Calculated properties

Crystal & Symmetry & System & Theory & Remark & Result & experiment \\
\hline
ordered Mg0.75Cd0.125Zn0.125O & P2/m & - & vdW-DF-C09 & - & volume 10.0 Å³/atom & - \\
TiGe2O6 & C222 & - & PBE & - & density 2.946 g/cm³; mean distance to the nearest neighbour 1.761 Å; lattice constant a 5.454 Å; lattice constant b 9.810 Å; lattice constant c 6.091 Å; mean distance from the Ti site to its 4 nearest neighbours 1.811 Å & - \\
In2AgCuCl8 & P-4 & lattice parameters set to Sc2AgCuCl8 values & HSEsol & - & calculated smallest direct gap 2.906 eV & - \\
ordered Ta0.2Nb0.8N & P-6m2 & - & PBEsol & - & energy of formation -1.38 eV/atom & - \\
HfSc2Fe & P4/mmm & lattice parameters set to HfTi2Fe values & LDA & - & density of states within about 0.2 eV of the Fermi level 0.892 states/eV per atom; mean Fermi velocity 3.093 10⁵ m/s & - \\
RbVCrO6 & Imma & - & LDA & - & mean electron mass 0.50 m_e & - \\
TaNbCN & R3m & - & WC & doubtful: it includes the strain energy of another functional's geometry & energy of formation -0.94 eV/atom & - \\
AgInBi2 & Immm & - & PET-OMAD-S (machine-learned potential) & - & energy of formation 0.07 eV/atom & - \\
tsumoite (bismuth monotelluride) & - & -1.6% (0001) biaxial strain & PET-MAD-S 1.6+D3(BJ) (machine-learned potential) & - & volume 34.4 Å³/atom & unstrained BiTe (P-3m1): volume 33.94 Å³/atom (diffraction) \\
B4P3N & P-43m & - & r²SCAN & - & lowest optical phonon at the zone centre (negative if imaginary) 347.2 cm⁻¹ & - \\
TaWMo2P4 & P3m1 & - & PW91 & doubtful: it includes the strain energy of another functional's geometry & energy of formation 0.01 eV/atom & - \\
MgCaZnO3 & P3m1 & - & PBE0 & - & calculated band gap 4.14 eV & - \\